DFT results

- yttrium orthoaluminate (YAlO3) (R32), uniaxial [1-100] strain of +2.4%, laterally clamped: DFT-r2SCAN (remark: doubtful) direction-averaged hole mass mh (harmonic mean) 1.730 m₀
- TiCoBi (F-43m): DFT-PBEsol (remark: without LO-TO splitting) ω_max(Γ) 241 cm^-1
- GaInO3 (R-3): HSE06@PBE calculated minimum direct band gap 3.535 eV [measured: GaInO3 (β-Ga2O3 type, C2/m): band gap = 3.3 eV (approximate)]
- Mn2IrPd (P4/mmm): DFT-PBE formation energy per atom -0.20 eV/atom
- MoSeTe, 2D form: DFT-HSE06 (remark: doubtful: the gap is so narrow that the bands may be crossed or inverted) calculated band gap Eg 0.09 eV
- RbBa4Sb3O (I4/mcm), -1% (001) biaxial strain: DFT-PBE strain along the (001) plane normal 0.613 %
- Ru3SiGe4 (P3m1): DFT-r2SCAN N(E) within ~0.2 eV of EF 0.697 states/eV per atom
- wurtzite beryllia, +1.2% (0001) biaxial strain: DFT-PBE calculated minimum direct band gap 7.180 eV [measured: unstrained BeO (wurtzite, P63mc): band gap = 10.6 eV]
- MgGeI4, 2D form, in the unit cell of CdGeI4: DFT-HSE06 IP 6.30 eV
- EuSiN2 (P3m1): DFT-PBE formation energy per atom -0.62 eV/atom
- AlN (F-43m): DFT-PBEsol formation energy per atom -1.48 eV/atom [measured: AlN (P63mc): formation enthalpy = -75 kcal/mol (298 K)]
- BaCaSn2O6 (Pm): DFT-PBEsol lowest zone-centre optic mode frequency (negative when imaginary) -97.64 cm^-1